DFT results

monoclinic SnSi₁₁ [Cm]
functional: GFN1-xTB (tight binding)
atomic volume: 23 Å^3/atom

zinc-blende CdSe [F-43m], -1% uniaxial strain along [110]
functional: DFT-PBE
atomic volume: 30 Å^3/atom
expt.: unstrained CdSe (P63mc): volume 28.05 Å³/atom (diffraction)

ScAlN2 [P3m1]
functional: PET-OMAD-S (machine-learned potential)
atomic volume: 12 Å^3/atom

cubic FeNi₂O₄ [Fd-3m]
functional: PET-OMat-S (machine-learned potential)
atomic volume: 10 Å^3/atom

cubic Sr₂TiPbO₆ [Fm-3m]
functional: SevenNet-l3i5 (machine-learned potential)
atomic volume: 14 Å^3/atom

AlB2-type TaB2 [P6/mmm]
functional: DFT-PBE
atomic volume: 9 Å^3/atom
expt.: volume 8.98 Å³/atom (diffraction)

monoclinic Sb₄S₃Se₃ [P2₁/m], +1% isotropic strain within the (001) plane
functional: r²SCAN+D3(BJ)
atomic volume: 26 Å^3/atom

rhombohedral BiRuLa₂O₆ [R3], at a pressure of 2.5 GPa
functional: PET-OMat-S (machine-learned potential)
atomic volume: 15 Å^3/atom

tetragonal Pb₂HfRuO₆ [I4/m]
functional: DFT-PBEsol
atomic volume: 13 Å^3/atom

orthorhombic WTiO₄ [Cmmm]
functional: PET-OMAD-S (machine-learned potential)
atomic volume: 11 Å^3/atom

rhombohedral FeMg₃S₈ [R-3]
functional: DFT-PBEsol
atomic volume: 17 Å^3/atom

rock-salt NbC [Fm-3m]
functional: DFT-r2SCAN
atomic volume: 11 Å^3/atom
expt.: volume 11.16 Å³/atom (diffraction)

trigonal CoBr₂ [P-3m1]
functional: DFT (LDA)
atomic volume: 21 Å^3/atom

hcp Al [P6₃/mmc], -0.5% isotropic strain within the (0001) plane
functional: DFT-r2SCAN
atomic volume: 16 Å^3/atom
expt.: unstrained Al (Fm-3m): volume 16.60 Å³/atom (diffraction)

orthorhombic KScZr₂O₆ [Amm2]
functional: DFT-r2SCAN
atomic volume: 14 Å^3/atom

hexagonal MoSeTe [P-6m2], -1% isotropic strain within the (0001) plane
functional: DFT (LDA)
atomic volume: 21 Å^3/atom

rhombohedral AlBiO₃ [R-3], +1.2% isotropic strain within the (0001) plane
functional: PBEsol+D3
remark: doubtful: it relaxed to a cell whose proportions differ from the given one's by over 8%
atomic volume: 13 Å^3/atom

tetragonal NaBiTi₂O₆ [P4mm]
functional: DFT-PBE
atomic volume: 13 Å^3/atom

orthorhombic CoNi₃Si₈ [Cmmm], +1% isotropic strain within the (001) plane
functional: GFN1-xTB (tight binding)
atomic volume: 15 Å^3/atom

tetragonal VWGe₂Si₂ [P4/mmm]
functional: optB86b-vdW
atomic volume: 14 Å^3/atom

trigonal SnGe₅Si₂ [P3m1]
functional: GFN1-xTB (tight binding)
atomic volume: 25 Å^3/atom

tetragonal LaRu₂As₂ [I4/mmm]
functional: DFT-PBE
atomic volume: 19 Å^3/atom

tetragonal Sn₄As [I4/mmm]
functional: PBE+rVV10L
atomic volume: 25 Å^3/atom

W3Ti2Al4 [C222]
functional: DFT-PBE
atomic volume: 16 Å^3/atom